Calculated properties

Within DFT-PBEsol, SrBaSSe [R3m] is found to have a volume per atom of 30.7 A^3/atom.

Within r²SCAN+D3(BJ), Ba2Mg2O2SeTe [P3m1] is found to have a volume per atom of 25.3 A^3/atom.

Within PET-OMAD-S (machine-learned potential), ZnCuSnSiAs4 [I-4] is found to have a volume per atom of 22.4 A^3/atom.

Within MS-PBEl, TaMo3Au2 [Amm2] is found to have a volume per atom of 16.3 A^3/atom.

Within MACE-MPA-0 (machine-learned potential), V2Al5Zn [Cmmm] is found to have a volume per atom of 14.2 A^3/atom.

Sc5N4 [R-3m] was studied in r²SCAN+D3(BJ), where its volume per atom equals 12.8 A^3/atom.

InGa2AlAs4 [Pmm2] was studied in DFT-r2SCAN, where its volume per atom equals 24.1 A^3/atom.

Within HISS, B2AsP [Cm] is found to have a volume per atom of 12.4 A^3/atom.

Within MACE-MPA-0 (machine-learned potential), Sr4AlGa3O10 [Fmm2] is found to have a volume per atom of 13.8 A^3/atom.

Within DFT-HSE06, SrAuSi2P3 [P2_1/m] is found to have a volume per atom of 22.4 A^3/atom.

CsRbScInO4 [P2/m] was studied in DFT-r2SCAN, where its volume per atom equals 15.9 A^3/atom.

Rb2TeO2F4 [I4/m] was studied in DFT-r2SCAN, where its volume per atom equals 19.1 A^3/atom.

Within DFT-HSE06, In3AlNAs3 [Cm] is found to have a volume per atom of 23.2 A^3/atom.

Within PET-OMat-S (machine-learned potential), Cr3WSb8 [P422] (-2.4% equibiaxial strain in (110)) is found to have a volume per atom of 19.9 A^3/atom.

Within mBEEF, Ti2VSi3 [Amm2] (P = 4 GPa) is found to have a volume per atom of 13.5 A^3/atom.

Within AM05, ZrGaSi [P-6m2] is found to have a volume per atom of 16.8 A^3/atom.

Within DFT-r2SCAN, Ag2In [Cmcm] (+1.5% biaxial strain in the (001) plane) is found to have a volume per atom of 19.2 A^3/atom.

Within rSCAN, CaZnAg4 [F-43m] is found to have a volume per atom of 19.8 A^3/atom.

delafossite silver aluminate [R-3m] was studied in PET-OMat-S+D3(BJ) (machine-learned potential), where its volume per atom equals 11.1 A^3/atom. Measurements on AgAlO2 (P63/mmc) find a volume of 11.09 Å³/atom (diffraction).

Ag6N2O6SeS [R3] was studied in DFT-HSE06, where its volume per atom equals 15.4 A^3/atom.

Within DFT-PBEsol, SrGaN [P4/nmm] (uniaxial [100] strain of -3%) is found to have a volume per atom of 17.9 A^3/atom.

Nb2AlSb3 [P-4m2] was studied in MACE-MPA-0 (machine-learned potential), where its volume per atom equals 20.5 A^3/atom.

Within DFT (LDA), Cu3PS4 [Pmn21] (-1% biaxial strain in the (010) plane) is found to have a volume per atom of 16.2 A^3/atom. Experiment gives unstrained Cu3PS4 (Pmn21) a volume of 17.52 Å³/atom (diffraction).

Within MACE-MPA-0 (machine-learned potential), LiLa2O3H [Immm] is found to have a volume per atom of 12.5 A^3/atom.

Within N12, ordered Cd0.8Zn0.2Te [I-4m2] is found to have a volume per atom of 33.3 A^3/atom.

NaNbSe3 [R-3] was studied in DFT-HSE06, where its volume per atom equals 26.3 A^3/atom.

Ti4WZn3 [P4/mmm] was studied in PET-OMat-S (machine-learned potential), where its volume per atom equals 15.8 A^3/atom.

B3N2P [I-4m2] (+0.75% biaxial strain in the (110) plane) was studied in DFT-PBEsol, where its volume per atom equals 7.7 A^3/atom.

Within DFT-r2SCAN, AgSbS [C2/m] is found to have a volume per atom of 24.7 A^3/atom.

Within PET-OMAD-S (machine-learned potential), ZrHgTe2 [R-3m] is found to have a volume per atom of 28.0 A^3/atom.

HfNb2TiC4 [P2/m] was studied in DFT-PBEsol, where its volume per atom equals 11.0 A^3/atom.

HgAl2Se2 [C2/m] was studied in SevenNet-0 (machine-learned potential) (remark: doubtful: it relaxed to a cell whose proportions differ from the given one's by over 8%), where its volume per atom equals 31.0 A^3/atom.